Crystal & Symmetry & Functional & Result & expt. \\
\hline
La$_{4}$Cu$_{6}$MnS$_{10}$ & No. 2 & HSE06 & a 6.645 Å; lattice constant b 7.309 Å; lattice parameter c 8.803 Å; lattice angle α 83.51 degrees; unit-cell angle β 74.54 degrees; γ 89.93 degrees & - \\
PrB$_{6}$ & No. 221 & vdW-DF3-opt2 & a 4.129 Å & a = 4.134 Å (polycrystal) \\
EuF$_{3}$ & No. 62 & r2SCAN & a 6.640 Å; lattice constant b 7.017 Å; lattice parameter c 4.368 Å & a = 6.616, b = 7.013, c = 4.392 Å (diffraction, on the paper's own axes) \\
Li$_{2}$CdGeS$_{4}$ & No. 31 & HSE06 & a 7.779 Å; lattice constant b 6.856 Å; lattice parameter c 6.403 Å & a = 7.737, b = 6.85, c = 6.369 Å (296 K, diffraction, on the paper's own axes) \\